DFT results

crystal, space group, case, measured, functional, remark, top zone-centre optical mode [cm⁻¹]
SiGe2C, P-4m2, +1.5% uniaxial strain along [100], -, DFT-PBE, without LO-TO splitting, 546
wurtzite GaN, P63mc, uniaxial [11-20] strain of +0.5%, "unstrained GaN (P63mc): highest zone-centre phonon = 692 cm⁻¹ (300 K, inelastic x-ray scattering)", vdW-DF-cx, without LO-TO splitting, 659
Ru3Co2NiAl6, Cmmm, -, -, PET-OMat-S (machine-learned potential), without LO-TO splitting, 360
open-framework Si (Si24), -, -, Si (Fd-3m): highest zone-centre phonon = 520 cm⁻¹ (Raman scattering), GFN1-xTB (tight binding), without LO-TO splitting, 478
WSSe, -, "2D sheet, +1.2% in-plane biaxial strain", -, PET-OMAD-S (machine-learned potential), without LO-TO splitting, 410
tetragonal SrTiO3, I4/mcm, "+2% uniaxial strain along [001], other dimensions held", "unstrained SrTiO3 (cubic perovskite, Pm-3m): highest zone-centre phonon = 544 cm⁻¹ (single crystal, 300 K, infrared ellipsometry)", DFT-r2SCAN, without LO-TO splitting, 809
GeSiO4, Cmmm, "biaxially strained by +3% in the (001) plane, cell otherwise fixed", -, DFT (LDA), without LO-TO splitting, 822
WMoAgAl5, P4/mmm, -, -, EAM (force field), without LO-TO splitting, 265
W2MoSi6, C222, -, -, DFT (LDA), without LO-TO splitting, 424
PbHgSTe, R3m, -, -, DFT-PBE, without LO-TO splitting, 177
InB5N6, Cm, -, -, PET-MAD-S 1.6 (machine-learned potential), without LO-TO splitting, 1276
Ge13C3, Cm, -, -, GFN1-xTB (tight binding), doubtful: it relaxed to a cell whose proportions differ from the given one's by over 8%; without LO-TO splitting, 592
SrAu2Se4, I41/a, -, -, SevenNet-0 (machine-learned potential), without LO-TO splitting, 192
SrAl2Te4, I422, -, -, rev-vdW-DF2, without LO-TO splitting, 344
GaS, -, 2D sheet, -, optB88-vdW, without LO-TO splitting, 355
ScInO3, R-3, -, -, MACE-MPA-0 (machine-learned potential), without LO-TO splitting, 583
tetragonal BiOI, P4/nmm, "(001) biaxial strain, ε = +0.8%", -, PBE+D3(BJ), without LO-TO splitting, 421
GeSi3, P3m1, -, "Si0.75Ge0.25 (diamond-type random alloy, Fd-3m): highest zone-centre phonon = 502 cm⁻¹ (film, 300 K, Raman scattering)", SevenNet-l3i5 (machine-learned potential), without LO-TO splitting, 421
MoSeTe, P-3m1, -2.4% biaxial strain in the (0001) plane, -, PBE+D3(BJ), without LO-TO splitting, 328
Al3P2As, P3m1, -, -, PBEsol+D3(BJ), without LO-TO splitting, 447
Hf3ZrS5Se3, Cm, -, -, PET-OMat-S+D3(BJ) (machine-learned potential), without LO-TO splitting, 325
Sn2HfZrO6, P4/mmm, -, -, SevenNet-l3i5 (machine-learned potential), without LO-TO splitting, 744
MoSe2, -, sheet, -, DFT (LDA), without LO-TO splitting, 360
rock-salt TiC, Fm-3m, under 2.5 GPa pressure, -, DFT-PBE, without LO-TO splitting, 524
TiZn2, Fd-3m, -, -, DFT (LDA), without LO-TO splitting, 384
AlBNSb, R3m, -, -, PBE+D3(BJ), without LO-TO splitting, 803
cubic NbC, -, under 3 GPa pressure, "NbC (Fm-3m) at ambient pressure: zone-centre TO phonon = 17 THz (zone-centre optical mode, TO and LO not distinguished)", MEAM (force field), without LO-TO splitting, 532
GeSi2, P-3m1, "(0001) biaxial strain, ε = -2%", -, Tersoff (force field), without LO-TO splitting, 535
MgIr2Si, Fm-3m, -, -, DFT-PBEsol, without LO-TO splitting, 381
WTeO6, P4mm, -, -, DFT-PBE, without LO-TO splitting, 911
Ba2ZrTiO6, P4mm, -, -, PET-MAD-S 1.6 (machine-learned potential), without LO-TO splitting, 741
NiCoAl2, P4/mmm, -, -, SevenNet-0 (machine-learned potential), without LO-TO splitting, 312